Calculated properties

At the DFT-r2SCAN level, Sc4As3Se (Cmmm) shows a lattice parameter along the a axis of 7.744 Å, a b of 10.93 Å and a lattice constant c of 3.866 Å. At the DFT-r2SCAN level, LuCuAs<sub>2</sub> (lutetium copper arsenide) (P4/nmm) shows a lattice parameter along the a axis of 3.830 Å, a lattice constant c of 9.748 Å, a density ρ of 9.019 g cm⁻³, an average nearest-neighbour interatomic distance of 2.644 Å and a shortest interatomic distance d<sub>min</sub> of 2.492 Å. According to rVV10, Ta substituting for Nb (site 2 of 2) in SnNb2MoS8 (P3m1) (1 in 6) has a lattice parameter along the a axis of 3.404 Å, a lattice constant c of 24.43 Å, a mean dopant-site bond length (CN = 6) of 2.503 Å and a relative change in volume per atom of -0.034 %. According to DFT-HSE06, CsCaI<sub>3</sub> (cesium calcium iodide) (R-3c) has a lattice parameter along the a axis of 8.791 Å and a lattice constant c of 21.08 Å. At the DFT-r2SCAN level, a zirconium substitutional on yttrium (Zr<sub>Y</sub>) in YIr<sub>2</sub>Si<sub>2</sub> (yttrium iridium silicide) (Cmme) (1 in 6) shows a lattice parameter along the a axis of 5.803 Å, a b of 5.804 Å, a lattice constant c of 9.783 Å, a mean dopant-site bond length (CN = 16) of 3.145 Å and a relative change in volume per atom of -0.849 %. At the DFT-r2SCAN level, Ti<sub>3</sub>Sb (titanium antimonide) (I4/mmm) shows a lattice parameter along the a axis of 4.064 Å and a lattice constant c of 8.650 Å. At the DFT-PBEsol level, V substituting for Zr (next to 4 Hf, 4 Zn and 4 Zr) in HfZr4Zn3 (P4/mmm) (1 in 16) shows a lattice parameter along the a axis of 3.142 Å, a lattice constant c of 15.11 Å, a mean dopant-site bond length (CN = 12) of 2.935 Å and a relative change in volume per atom of -1.526 %. According to DFT-HSE06, P substituting for O (site 4 of 4) in NbVO5 (Pnma) (1 in 20) has a lattice parameter along the a axis of 11.89 Å, a b of 5.560 Å, a lattice constant c of 6.966 Å, a mean separation between the doped site and its nearest neighbour (NN) of 2.259 Å and a relative change in volume per atom of 0.916 %. When La1 O12 Sb5 (R-3m) is measured, a = 7.271, c = 16.467 Å (293 K, diffraction). According to DFT-r2SCAN, La1 O12 Sb5 (R-3m) has a lattice parameter along the a axis of 7.307 Å and a lattice constant c of 16.55 Å. As measured, SrAgP (P63/mmc) has a = 4.409 Å (X-ray diffraction). At the DFT-r2SCAN level, SrAgP (strontium silver phosphide) (P6<sub>3</sub>/mmc) shows a lattice parameter along the a axis of 4.407 Å and a lattice constant c of 8.317 Å. According to DFT-r2SCAN, a zinc substitutional on arsenic (Zn<sub>As</sub>) (9-fold site) in CaRh<sub>6</sub>As<sub>4</sub> (calcium rhodium arsenide) (P-6m2) (1 in 12) has a lattice parameter along the a axis of 7.226 Å, a lattice constant c of 3.766 Å, a mean dopant-site bond length (CN = 9) of 2.553 Å and a relative change in volume per atom of -0.249 %. According to DFT-r2SCAN, an oxygen substitutional on fluorine (O<sub>F</sub>) in Cs3 F1 H2 (I4/mmm) (1 in 5) has a lattice parameter along the a axis of 4.418 Å, a lattice constant c of 18.54 Å, a mean dopant-site bond length (CN = 6) of 3.103 Å and a relative change in volume per atom of 0.259 %. At the DFT-r2SCAN level, the Zr-Nb-Ga compound ZrNbGa (I4/mmm) shows a lattice parameter along the a axis of 3.857 Å and a lattice constant c of 15.23 Å. At the DFT-r2SCAN level, Mg1 Pb4 S4 Se1 (Imm2) shows a lattice parameter along the a axis of 4.091 Å, a b of 5.950 Å, a lattice constant c of 21.01 Å, a density ρ of 6.884 g cm⁻³, an average nearest-neighbour interatomic distance of 2.826 Å and a shortest interatomic distance d<sub>min</sub> of 2.637 Å. At the DFT-r2SCAN level, a lead substitutional on gallium (Pb<sub>Ga</sub>) (site 2 of 3) in B1 Ga3 In4 P8 (P2) (1 in 6) shows a lattice parameter along the a axis of 5.623 Å, a b of 11.21 Å, a lattice constant c of 5.633 Å, a mean dopant-site bond length (CN = 4) of 2.618 Å and a relative change in volume per atom of 2.958 %. At the DFT-r2SCAN level, a selenium substitutional on arsenic (Se<sub>As</sub>) (site 3 of 3) in As5 Ga5 In1 P1 (P2) (1 in 10) shows a lattice parameter along the a axis of 5.750 Å, a b of 5.738 Å, a lattice constant c of 9.050 Å, a mean dopant-site bond length (CN = 4) of 2.609 Å and a relative change in volume per atom of 1.804 %. At the DFT-r2SCAN level, a titanium substitutional on silicon (Ti<sub>Si</sub>) in K2NiF4-type C2S (1 in 5) shows a lattice parameter along the a axis of 3.609 Å, a lattice constant c of 11.72 Å, a mean dopant-site bond length (CN = 6) of 1.919 Å and a relative change in volume per atom of 3.140 %. At the DFT-r2SCAN level, the Sc-Zn-Ga compound Sc<sub>3</sub>Zn<sub>7</sub>Ga<sub>2</sub> (C2/m) shows a lattice parameter along the a axis of 9.059 Å, a b of 5.232 Å, a lattice constant c of 8.828 Å, a density ρ of 6.178 g cm⁻³, an average nearest-neighbour interatomic distance of 2.668 Å and a conventional-cell β of 109.9 °. At the DFT-r2SCAN level, Ag1 H1 S1 (Ama2) shows a lattice parameter along the a axis of 6.044 Å, a b of 6.254 Å and a lattice constant c of 5.661 Å. According to r²SCAN+D3(BJ), In3 S1 Se2 (P3m1) has a lattice parameter along the a axis of 3.974 Å and a lattice constant c of 24.96 Å. At the DFT-r2SCAN level, Al3 As2 P1 (Pm) shows a lattice parameter along the a axis of 6.870 Å, a b of 3.967 Å and a lattice constant c of 9.717 Å. At the DFT-PBEsol level, a nitrogen substitutional on oxygen (N<sub>O</sub>) (2-fold site) in Ag<sub>3</sub>AsO<sub>4</sub> (silver orthoarsenate) (P-1) (1 in 16) shows a lattice parameter along the a axis of 4.996 Å, a b of 5.606 Å, a lattice constant c of 9.491 Å, a mean separation between the doped site and its nearest neighbour (NN) of 1.783 Å and a relative change in volume per atom of -0.599 %. At the DFT-PBEsol level, the Ca-Au-In compound Ca<sub>5</sub>Au<sub>4</sub>In (P4/mmm) shows a lattice parameter along the a axis of 3.552 Å, a lattice constant c of 18.70 Å, a density ρ of 7.763 g cm⁻³, an average nearest-neighbour interatomic distance of 3.104 Å and a shortest interatomic distance d<sub>min</sub> of 3.071 Å. As measured, SrAuBi (P63mc) has a = 4.782, c = 8.64 Å (single crystal, 110 K, synchrotron single-crystal X-ray diffraction). According to DFT-PBEsol, the Sr-Au-Bi compound SrAuBi (P6<sub>3</sub>mc) has a lattice parameter along the a axis of 4.820 Å, a lattice constant c of 8.481 Å, a density ρ of 9.605 g cm⁻³, an average nearest-neighbour interatomic distance of 2.987 Å and a shortest interatomic distance d<sub>min</sub> of 2.815 Å. In experiments on ZnO2 (Pa-3), the density is 5.5 g/cm³ (298 K). According to DFT-r2SCAN, ZnO<sub>2</sub> (zinc peroxide) (Fm-3m) has a lattice parameter along the a axis of 4.890 Å, a density ρ of 5.531 g cm⁻³, an average nearest-neighbour interatomic distance of 2.117 Å and an O–neighbour distance averaged over the 4 closest atoms of 2.117 Å. At the DFT-r2SCAN level, In substituting for Ti in CaTiGeO5 (C2/c) (1 in 4) shows a lattice parameter along the a axis of 6.689 Å, a b of 8.983 Å, a lattice constant c of 7.268 Å, a mean dopant-site bond length (CN = 6) of 2.129 Å and a relative change in volume per atom of 2.963 %. At the DFT-HSE06 level, a chlorine substitutional on fluorine (Cl<sub>F</sub>) (next to 1 Na and 2 Y) in NaLiY<sub>2</sub>F<sub>8</sub> (sodium lithium yttrium fluoride) (Cmcm) (1 in 16) shows a lattice parameter along the a axis of 10.96 Å, a b of 8.377 Å, a lattice constant c of 7.098 Å, a mean dopant-site bond length (CN = 3) of 2.711 Å and a relative change in volume per atom of 6.279 %. According to DFT-r2SCAN, a gold substitutional on tantalum (Au<sub>Ta</sub>) in pyrochlore calcium pyrotantalate (1 in 8) has a lattice parameter along the a axis of 10.41 Å, a mean dopant-site bond length (CN = 6) of 1.988 Å and a relative change in volume per atom of -0.507 %. According to DFT-r2SCAN, Fe substituting for Pd (site 1 of 3) in Pd3CuSe6 (R3) (1 in 12) has a lattice parameter along the a axis of 6.406 Å, a lattice constant c of 16.68 Å, a mean dopant-site bond length (CN = 6) of 2.410 Å and a relative change in volume per atom of -1.334 %. According to DFT-r2SCAN, a silver substitutional on cadmium (Ag<sub>Cd</sub>) (site 1 of 4) in Cd<sub>4</sub>Zn<sub>3</sub>Te<sub>7</sub> (cadmium zinc telluride) (R3m) (1 in 12) has a lattice parameter along the a axis of 4.478 Å, a lattice constant c of 77.66 Å, a mean dopant-site bond length (CN = 4) of 2.743 Å and a relative change in volume per atom of -0.644 %. At the DFT-r2SCAN level, the Ba-In-Ga-Sn compound Ba<sub>3</sub>InGaSn<sub>2</sub> (Imm2) shows a lattice parameter along the a axis of 4.682 Å, a b of 5.244 Å, a lattice constant c of 20.94 Å, a density ρ of 5.385 g cm⁻³, an average nearest-neighbour interatomic distance of 3.119 Å and a Ba–neighbour distance averaged over the 7 closest atoms of 3.682 Å. At the DFT-HSE06 level, Ba<sub>5</sub>Bi<sub>2</sub>O<sub>2</sub> (barium bismuth oxide) (C2/m) shows a lattice parameter along the a axis of 14.29 Å, a b of 5.628 Å, a lattice constant c of 8.133 Å, a density ρ of 5.982 g cm⁻³, an average nearest-neighbour interatomic distance of 2.752 Å and a conventional-cell β of 105.3 °.